First-principles data

According to r²SCAN+rVV10, MgCoS2 (Pmn21, no. 31) has a total magnetic moment per atom of 0.0 Bohr magnetons per atom.
At the r2SCAN level, Ca2Ag2SiO5 (C2/m, no. 12) shows a total magnetic moment per atom of 0.0 Bohr magnetons per atom.
At the r2SCAN level, Pd2C (R-3m) shows a total magnetic moment per atom of 0.0 Bohr magnetons per atom.
According to r²SCAN+rVV10, iridium triarsenide (Im-3, no. 204) has a total magnetic moment per atom of 0.0 Bohr magnetons per atom.
At the r²SCAN+U+rVV10 level, VSiF7 (Immm, no. 71) (remark: the magnetic order is undecided) shows a total magnetic moment per atom of 0.2 Bohr magnetons per atom.
According to r²SCAN+U+rVV10, TiTaF7 (Cm, no. 8) has a total magnetic moment per atom of 0.0 Bohr magnetons per atom.
At the r2SCAN level, InGa3O6 (P63/mcm, no. 193) shows a total magnetic moment per atom of 0.0 Bohr magnetons per atom.
At the r²SCAN+rVV10 level, CoNb3S6 (P6322, no. 182) shows a total magnetic moment per atom of 0.0 Bohr magnetons per atom.
At the r2SCAN level, Na2Ca2Nb6W3Te3O36 (P-3m1, no. 164) shows a total magnetic moment per atom of 0.0 Bohr magnetons per atom.
According to r2SCAN, Sr4ON2 (Fd-3m, no. 227) has a total magnetic moment per atom of 0.0 Bohr magnetons per atom.
At the r2SCAN level, HfSi3 (Pmma, no. 51) shows a total magnetic moment per atom of 0.0 Bohr magnetons per atom.
At the r²SCAN+rVV10 level, SnSe3 (P-3m1, no. 164) shows a total magnetic moment per atom of 0.0 Bohr magnetons per atom.
According to r2SCAN, NiNb3S6 (P6322) has a total magnetic moment per atom of 0.0 Bohr magnetons per atom.
At the r²SCAN+rVV10 level, Fe2P-type barium dichloride shows a total magnetic moment per atom of 0.0 Bohr magnetons per atom.
According to r2SCAN, Fe3H (I4/mmm, no. 139) has a total magnetic moment per atom of 2.0 Bohr magnetons per atom.
According to r2SCAN, FeSn2Ge (Cmcm, no. 63) (remark: the magnetic order is undecided) has a total magnetic moment per atom of 0.6 Bohr magnetons per atom.
At the r2SCAN level, YCuO3 (P63cm, no. 185) shows a total magnetic moment per atom of 0.0 Bohr magnetons per atom.
At the r2SCAN level, SrSnNbN3 (Cc, no. 9) shows a total magnetic moment per atom of 0.0 Bohr magnetons per atom.
At the r²SCAN+U level, Fe3O2F5 (P21/c, no. 14) shows a total magnetic moment per atom of 0.0 Bohr magnetons per atom.
According to r2SCAN, In2W2O5 (Immm, no. 71) has a total magnetic moment per atom of 0.0 Bohr magnetons per atom.
According to r2SCAN, AuTaO4 (I212121, no. 24) has a total magnetic moment per atom of 0.0 Bohr magnetons per atom.
At the r2SCAN level, pyrochlore Y2Mn2O7 shows a total magnetic moment per atom of 0.5 Bohr magnetons per atom. In experiments on it, the saturation moment per atom is 0.4818 μB (powder, 5 K, magnetization versus field).
At the r²SCAN+rVV10 level, Bi2TaO5 (Immm, no. 71) shows a total magnetic moment per atom of 0.1 Bohr magnetons per atom.
According to LAK, LiCaP (P63/mmc, no. 194) has a total magnetic moment per atom of 0.0 Bohr magnetons per atom.